First-principles data

formula; symmetry; system; theory; result; experimental value
Cs-Hg-Bi compound CsHg2Bi; Pnma; -; r2SCAN; "shear modulus μ 7 GPa; tensile modulus 19 GPa"; -
ZrTeS; P3m1; v_S^0 defect; r2SCAN+rVV10; change in total cell magnetization due to one vacancy 0.00 μ_B; -
La-Rh-In compound LaRhIn2; Cmcm; -; r2SCAN; "density 8.42 g/cm^3; energy above the convex hull of competing phases -47 meV atom⁻¹; energy of cohesion 4.31 eV atom⁻¹; DOS at E_F 0.40 per eV per atom"; -
TaNiAs (tantalum nickel arsenide); Pnma; (112) facet; the study of adsorption in HSE06 (starting from r2SCAN's structures); HSE06-calculated hydrogen adsorption energy ΔE_H -1.091 eV; -
ZnInGaO4; Cm; -; r2SCAN; "density 6.36 g/cm^3; energy above the convex hull of competing phases 8 meV atom⁻¹; energy of cohesion 4.45 eV atom⁻¹"; ZnInGaO4 (amorphous): density = 5.9 g/cm³ (film, X-ray reflectivity)
Pd-Pt-Bi compound Pd2PtBi; Pmma; -; r2SCAN; V/N 17 A^3/atom; -
GaAs (gallium arsenide); -; (110) facet; r2SCAN+rVV10; "EA (semi-local DFT) 4.09 eV; semilocal ionisation potential IP = E_vac − E_V 5.12 eV"; electron affinity = 4.07 eV (single crystal, (110) face, photoelectric threshold minus gap), ionisation energy = 5.56 eV (single crystal, (110) face, cleaved surface, photoelectric yield)
Ta2PtSe7 (tantalum platinum selenide); C2/m; -; r2SCAN+rVV10; magnetization M 0.0 μ_B/atom; -
Pb3CrO6 (lead chromium oxide); Cmc21; -; r2SCAN; ΔE_f -1.6 eV atom⁻¹; -
ScNbO4 (scandium niobium oxide); C2/c; -; r2SCAN; "density 5.09 g/cm^3; energy above the convex hull of competing phases 29 meV atom⁻¹; energy of cohesion 6.97 eV atom⁻¹"; -
Sr3Fe2O5 (strontium iron oxide); Immm; (001) facet; r2SCAN+U; surface energy 0.7 J m-2; -
La4Zn2N; Fd-3m; neutral N vacancy, N-rich; r2SCAN; E_form 3.0 eV; -
AlN (aluminum nitride); F-43m; -; a search for surface states (r2SCAN); surface band gap (semilocal DFT) 3.33 eV; -
In5Te (indium telluride); Cm; -; r2SCAN+rVV10; "crystal elongation from the Wulff construction 1.08; ECS flatness 1.08; fraction of the Wulff shape covered by the predominant {hkl} family 57 %; weighted surface energy of the Wulff shape 0.377 J m-2; energy of formation for a particle 5 nanometres in size 0.010 eV atom⁻¹; sphericity Ψ of the equilibrium particle shape 0.86"; -
Zr2TiTe4 (zirconium titanium telluride); C2/m; (100) facet, slab: large; RPBE; RPBE adsorption energy of Cl -2.25 eV; -
La4PtSi5O18; P1; -; r2SCAN; magnetization M 0.0 μ_B/atom; -
Ca-Ni-Al compound CaNiAl9; P63/mmc; -; r2SCAN; V/N 18 A^3/atom; volume = 18.07 Å³/atom (diffraction)
antiferrodistortive SrTiO3; -; (111) facet; r2SCAN; surface energy 1.2 J m-2; -
K2Sc3Te6 (potassium scandium telluride); C2/m; -; r2SCAN; ΔE_f -1.4 eV atom⁻¹; -
PbTe2 (lead telluride); P-3m1; -; r2SCAN+rVV10; V/N 33 A^3/atom; -
ordered AcHg0.5Cd0.5; Fm-3m; (110) facet; RPBE; "RPBE adsorption energy of H -0.329 eV; RPBE adsorption energy of CO -0.77 eV; energy of adsorption of H minus that of CO using the Hammer–Hansen–Nørskov revised PBE (RPBE) functional 0.44 eV"; -
Nb-Ir-Ga compound Nb7IrGa24; P4/mmm; -; r2SCAN; V/N 16 A^3/atom; -
Sc-Ta-Ru compound Sc4TaRu5; P4/mmm; -; r2SCAN; "shear modulus μ 77 GPa; tensile modulus 202 GPa"; -
Ta2MoO6 (tantalum molybdenum oxide); P-31m; -; r2SCAN+U; "density 8.58 g/cm^3; energy above the convex hull of competing phases 143 meV atom⁻¹"; -